First-principles data

- SiO2 in P6222: PBE0 computed smallest direct gap 8.368 eV; vs lab value: SiO2 (P42/mnm): optical gap = 8.75 eV (single crystal, 290 K, optical absorption threshold)
- cubic perovskite lead zirconate: SCAN computed smallest direct gap 2.721 eV
- Pb2HfTiO6 in Amm2: PBEsol computed smallest direct gap 2.239 eV
- rutile TiO2 in P42/mnm, -2.4% uniaxial strain along [001]: PBE computed smallest direct gap 1.889 eV; vs lab value: unstrained TiO2 (rutile, P42/mnm): smallest direct gap = 3.2 eV
- InAl2P3 (indium aluminum phosphide) in I-4m2, on the lattice of InAl2As3: r2SCAN computed smallest direct gap 1.884 eV
- W2S3Se, ultrathin sheet: RPBE computed smallest direct gap 1.869 eV
- CdMgSSe in P3m1, +1.5% biaxial strain in the (11-20) plane: B3LYP computed smallest direct gap 2.447 eV
- zinc-blende AlP in F-43m, on the lattice of GaP: GW (G0W0@PBE) computed smallest direct gap 4.052 eV; vs lab value: unstrained AlP (F-43m): smallest direct gap = 3.62 eV